Within r2SCAN+rVV10, Ti2Mo2Se5Te3 in P3m1 is found to have a volume of 23 Å³ per atom. As measured, GeO2 (P42/mnm) has a volume of 9.21 Å³/atom (diffraction). germanium dioxide (GeO2) in Ibam was studied in rigid-ion Morse (force field), where its volume equals 15 Å³ per atom. As measured, unstrained TiC (Fm-3m) has a volume of 10.13 Å³/atom (diffraction). rock-salt TiC in Fm-3m (+0.5% uniaxial strain along [110]) was studied in DFT (LDA), where its volume equals 10 Å³ per atom. CaAgGaAl2 in I4mm was studied in DFT-HSE06, where its volume equals 20 Å³ per atom. MgSc2O in R3m was studied in DFT-HSE06, where its volume equals 17 Å³ per atom. Within HSE03+SOC, RhCu2Al3 in P-3m1 is found to have a volume of 13 Å³ per atom. Within PET-OMAD-S (machine-learned potential), InSnSb in P63mc is found to have a volume of 29 Å³ per atom. LiAgZnGeTe4 in I-4 was studied in DFT-r2SCAN, where its volume equals 30 Å³ per atom.